Computed values

B2C8HgN8 [P-3m1], P = 1.5 GPa by DFT-LDA → mean electron effective mass 2.07 electron masses
C6H14O5 [C2], P = 1.5 GPa by HSE06+D3(BJ) → mean electron effective mass 2.86 electron masses
tin bismuth niobium oxide Sn2BiNbO6 [R3] by DFT-LDA → mean electron effective mass 1.15 electron masses
AlInS2Te2Zn [C2] by GLLB-SC (remark: doubtful) → mean electron effective mass 0.27 electron masses
C6H6B2F2O4 [P-1] by rVV10 → mean electron effective mass 1.22 electron masses
tin platinum selenide SnPt2Se6 [C2/m], uniaxial strain ε = -1% along [010] by DFT-LDA → mean electron effective mass 0.37 electron masses
potassium cadmium titanium oxide K2CdTiO4 [I-4], applied [001]–[110] shear of +2.25% by mBEEF → mean electron effective mass 0.73 electron masses
C5FeS5 [C2/c], at 4 GPa by HSE06 hybrid DFT → mean electron effective mass 3.64 electron masses
silver gallium sulfide AgGaS2 [P3m1], uniaxial strain ε = +3% along [11-20] by SCAN+rVV10 (remark: doubtful: the cells may differ in a second way, such as a distortion that only some of them made, so their differences needn't come from the stated change) → mean electron effective mass 0.36 electron masses
C8H10P2 [P2_1/c], P = 4 GPa by HSE06+D3(BJ) (remark: doubtful) → mean electron effective mass 1.54 electron masses
CSe2 [P4_2/mnm], P = 2 GPa by mTASK (remark: doubtful) → mean electron effective mass 1.23 electron masses
tungsten sulfide WS2 [P-6m2], P = 1.5 GPa by mTASK (remark: doubtful) → mean electron effective mass 0.40 electron masses
H2HfS2 [C2/m], at the lattice parameters of HfH2Se2 by r²SCAN+D3(BJ) (remark: doubtful) → mean electron effective mass 0.75 electron masses
NaSbTe2 [R3m] by rMGGAC (remark: doubtful) → mean electron effective mass 0.21 electron masses
Bi2O2Se [I4/mmm], under uniaxial strain of -2.4% in the [100] direction, other dimensions fixed by HSE06 hybrid DFT → mean electron effective mass 0.19 electron masses [measured: unstrained Bi2O2Se (body-centred tetragonal, I4/mmm): electron mass = 0.14 m_e (single crystal, in the basal plane, 10 K, ARPES)]
BrFGe [C2/m] by r²SCAN+rVV10 (remark: doubtful) → mean electron effective mass 0.57 electron masses
Ga2In4SSe5 [P3m1] by HSE06+D3 → mean electron effective mass 0.15 electron masses
strontium zirconium oxide SrZrO3 [Cmcm], P = 7.5 GPa by DFT (PBEsol) → mean electron effective mass 0.60 electron masses
Li2O [Pnma], +1.5% biaxial strain in the (100) plane by GLLB-SC → mean electron effective mass 0.81 electron masses
Cu2Se3Si [Cc] by AK13 → mean electron effective mass 0.22 electron masses
BrCCa2INP [Pm] by GLLB-SC (remark: doubtful) → mean electron effective mass 1.69 electron masses
potassium sodium strontium chloride KNaSr2Cl6 [R3], uniaxial strain ε = +1.5% along [11-20] by HSE06 hybrid DFT → mean electron effective mass 0.44 electron masses
BrCN [R3m] by r²SCAN+D3(BJ)+SOC (remark: doubtful) → mean electron effective mass 1.12 electron masses
Al2CO [R-3m] by DFT (PBEsol) → mean electron effective mass 0.28 electron masses